Simulation summary

Al4PAs3 (space group P-4m2) was studied in r2SCAN meta-GGA, where its bulk modulus B0 equals 80 GPa. Within revTPSS, B2NP (space group P3m1) is found to have a ΔHf of -0.2 eV per atom. Within DFT (PBE), InPd (space group Pm-3m) (at 2.5 GPa) is found to have a computed energy band gap of 0.0 eV. As measured, InPd (B2, Pm-3m) at ambient pressure has a band gap of 0 eV (a metal, no gap). Within DFT (PBE), tetragonal TiCaO3 (+2.25% uniaxial strain along [100]) is found to have a lattice parameter c of 7.788 Å, a calculated density of 3.895 g cm⁻³, a mean nearest-neighbor separation of 2.057 Å, a shortest Ti nearest-neighbour distance of 1.947 Å, a longest Ti–neighbour distance in the first coordination sphere of 1.987 Å and a ⟨ε⊥⟩ of -0.518 %. In the lab, unstrained TiCaO3 (perovskite, Pnma) shows a density of 3.98 g/cm³. In the lab, unstrained TiCaO3 (tetragonal, I4/mcm) shows a = 5.498, c = 7.783 Å (high-temperature phase, between 1498 and 1634 K). InSc4N5 (space group R-3m) was studied in DFT (PBEsol), where its bulk modulus B0 equals 207 GPa. Zn5MgO6 (space group Cm) (-0.8% biaxial strain in the (001) plane) was studied in SevenNet-l3i5 (machine-learned potential), where its atomic volume equals 12 Å3/atom. Within DFT (PBEsol), Ru3IrO8 (space group Cmmm) (-2% biaxial strain in the (010) plane) is found to have a density of states N(E) averaged over approximately EF ± 0.4 eV of 0.547 states/eV per atom. GaIn3P2As2 (space group P-4m2) (+1.5% shear strain between [100] and [001]) was studied in DFT (PBE), where its E(ε) − E(0) equals 0.680 meV atom⁻¹ and its τ equals 0.565 GPa. Within CHGNet 0.3.0 (machine-learned potential), hcp Zr is found to have an atomic volume of 23 Å3/atom. In experiments on it, the volume is 23.28 Å³/atom (diffraction). Mo2W2S7Te (space group P3m1) (+1.5% biaxial strain in the (0001) plane) was studied in PET-OMAD-S+D3(BJ) (machine-learned potential), where its E(ε) − E(0) equals 6.626 meV atom⁻¹ and its avg. in-plane stress (+ = tension) equals 4.067 GPa. Within DFT (PBE), Ba2TiSnO6 (space group P4/mmm) (-3% biaxial strain in the (110) plane) is found to have an E(ε) − E(0) of 27.27 meV atom⁻¹ and an avg. in-plane stress (+ = tension) of -11.01 GPa. Hf2GeO6 (space group P-3m1) was studied in DFT (PBEsol) (remark: doubtful), where its effective mass of electrons equals 0.84 m0. Within PBE+D3(BJ), LiBaP (space group P-62m) is found to have a bulk modulus B0 of 40 GPa. PbGeSi2N4O2 (space group P1) was studied in DFT (PBE), where its effective mass of electrons equals 0.59 m0. Re2W2S4TeSe3 (space group Pm) was studied in PBE+D3(BJ), where its a-axis length equals 5.614 Å, its cell length b equals 3.217 Å, its lattice parameter c equals 12.60 Å, its calculated density equals 8.999 g cm⁻³, its mean nearest-neighbor separation equals 2.448 Å and its β angle of the conventional unit cell equals 90.32 deg. Sn3SiC4 (space group P-43m) was studied in optB86b-vdW, where its harmonic mean of the directional hole effective masses equals 0.513 m0. Within DFT-LDA, Au3CuSn4 (space group C2/m) (-3% biaxial strain in the (001) plane, other dimensions held) is found to have a density of states N(E) averaged over approximately EF ± 0.2 eV of 0.301 states/eV per atom, an E(ε) − E(0) of 30.66 meV atom⁻¹ and an avg. in-plane stress (+ = tension) of -8.698 GPa. Within DFT (PBEsol), AlGa (space group R-3m) (-3% biaxial strain in the (0001) plane, other dimensions held) (remark: doubtful: the k-mesh, or the interpolation on it, may be too coarse) is found to have a mean nearest-neighbor separation of 2.802 Å, a shortest Al nearest-neighbour distance of 2.802 Å and a longest Al–neighbour distance in the first coordination sphere of 2.849 Å. TiS (space group Pnma) (on the lattice of TiSe) was studied in DFT (PBE), where its density of states N(E) averaged over approximately EF ± 0.4 eV equals 0.685 states/eV per atom. W3V2N5 (space group P-6m2) (+1.2% uniaxial strain along [0001]) was studied in DFT (PBE), where its atomic volume equals 10 Å3/atom. Within MACE-MPA-0 (machine-learned potential), Ag2PbAsI (space group P3m1) (+1.5% biaxial strain in the (0001) plane, other dimensions held) is found to have an E(ε) − E(0) of 2.856 meV atom⁻¹ and an avg. in-plane stress (+ = tension) of 0.993 GPa. RuAgOS (space group R3m) was studied in DFT (PBE), where its calculated density equals 7.324 g cm⁻³, its mean nearest-neighbor separation equals 2.319 Å, its a-axis length equals 3.136 Å, its lattice parameter c equals 20.52 Å and its average distance from the Ru site to its 6 nearest neighbors equals 2.247 Å. Al10Fe2Tb (space group Cmcm) was studied in DFT (PBE), where its ΔHf equals -0.4 eV per atom. α-Cr2O3 (-3% biaxial strain in the (0001) plane) was studied in r2SCAN0, where its magnetic moment equals 0.0 μB/atom. Within DFT (PBEsol), Cu3NbLi4O8 (space group C2/m) is found to have a shortest O nearest-neighbour distance of 1.907 Å and a longest O–neighbour distance in the first coordination sphere of 2.163 Å. PdIrSi2 (space group Pmn2_1) was studied in PET-MAD-S 1.6 (machine-learned potential), where its atomic volume equals 14 Å3/atom. Ba2PCl (space group R-3m) was studied in DFT (PBEsol) (remark: without LO-TO splitting), where its highest phonon wavenumber at q = 0 (without LO–TO splitting) equals 222 1/cm. MoAs2 (space group C2/m) was studied in r2SCAN meta-GGA, where its average distance from the Mo site to its 11 nearest neighbors equals 2.802 Å. Within DFT (PBEsol), MoWSi4 (space group Cmmm) (+3% biaxial strain in the (100) plane) (remark: without LO-TO splitting) is found to have a highest phonon wavenumber at q = 0 (without LO–TO splitting) of 408 1/cm. Co4IrSi10 (space group C2/m) was studied in DFT (PBE), where its calculated density equals 5.880 g cm⁻³, its mean nearest-neighbor separation equals 2.322 Å, its a-axis length equals 12.67 Å, its cell length b equals 3.816 Å, its lattice parameter c equals 9.387 Å and its β angle of the conventional unit cell equals 118.1 deg. Within DFT (PBEsol), TaNbP2 (space group P-6) is found to have a ΔHf of -0.5 eV per atom. Within DFT (PBEsol), hcp Mo is found to have a density of states N(E) averaged over approximately EF ± 0.2 eV of 1.281 states/eV per atom, an average electron speed at the Fermi level of 5.223 10⁵ m/s and an energy relative to bcc of 445.6 meV atom⁻¹.